{"compound": "Fe3O3(BO3)", "space_group": "P63/m", "system": "transition: Néel", "method": "r²SCAN linear response", "mean-field T_N from linear-response exchange constants [K]": 985}
{"compound": "orthorhombic Ac₂Pt₃Si₅", "space_group": "Ibam", "method": "DFT (r2SCAN)", "atomic volume [Å³ per atom]": 19}
{"compound": "monoclinic FeTaTe₃", "space_group": "P2₁/m", "method": "r²SCAN+rVV10", "net magnetic moment μ [μB/atom]": 0.0}
{"compound": "NbO2", "space_group": "I41/a", "method": "DD-r²SCANH with spin-orbit coupling", "computed band gap E_g [eV]": 1.1, "observed": "NbO2 (distorted rutile (tetragonal), I41/a): band gap 0.76 eV (film, 300 K, spectroscopic ellipsometry and absorption spectroscopy)"}
{"compound": "tetragonal Tl₂ZnSiSe₄", "space_group": "I-42m", "method": "DD-r²SCANH with spin-orbit coupling", "computed band gap E_g [eV]": 1.1}
{"compound": "hexagonal tantalum triselenide", "space_group": "P6₃/mcm", "method": "r²SCAN+rVV10", "atomic volume [Å³ per atom]": 24}
{"compound": "cubic NaCaGaH₆", "space_group": "F-43m", "method": "DFT (r2SCAN)", "net magnetic moment μ [μB/atom]": 0.0}
{"compound": "cubic TmRe", "space_group": "Pm-3m", "method": "DFT (r2SCAN)", "heat of formation [eV/atom]": 0.4}
{"compound": "PbSn(BO3)2", "space_group": "P-31c", "method": "DFT (r2SCAN)", "computed band gap E_g [eV]": 4.3}
{"compound": "tetragonal CaTi₂O₄", "space_group": "I4₁22", "method": "DFT (r2SCAN)", "remark": "the magnetic order is undecided", "net magnetic moment μ [μB/atom]": 0.0}
{"compound": "cubic GdMgAg₂", "space_group": "Fm-3m", "method": "DFT (r2SCAN)", "mass per unit volume [g/cc]": 7.64, "energy relative to competing phases [meV/atom]": 3, "atomization energy per atom [eV/atom]": 3.12, "electronic DOS g(E_F) [per eV per atom]": 0.60}
{"compound": "AlBO3", "space_group": "P21/c", "method": "G0W0@r²SCAN", "offset of the lowest direct bandgap above the fundamental bandgap in one-shot GW before excitonic corrections [eV]": 0.00}
{"compound": "orthorhombic Lu₂H₂TeSe", "space_group": "Pmc2₁", "method": "DFT (r2SCAN)", "net magnetic moment μ [μB/atom]": 0.0}
{"compound": "WIr2B3", "space_group": "R32", "method": "DFT (r2SCAN)", "mass per unit volume [g/cc]": 15.55, "energy relative to competing phases [meV/atom]": 151, "atomization energy per atom [eV/atom]": 7.00, "electronic DOS g(E_F) [per eV per atom]": 0.37}
{"compound": "cubic Cs₃CoI₅", "space_group": "P-43m", "method": "DFT-PBE", "net magnetic moment μ [μB/atom]": 0.3}
{"compound": "monoclinic BaFeCl₅", "space_group": "C2/c", "method": "DFT (r2SCAN)", "mass per unit volume [g/cc]": 3.42, "energy relative to competing phases [meV/atom]": 72, "atomization energy per atom [eV/atom]": 3.71}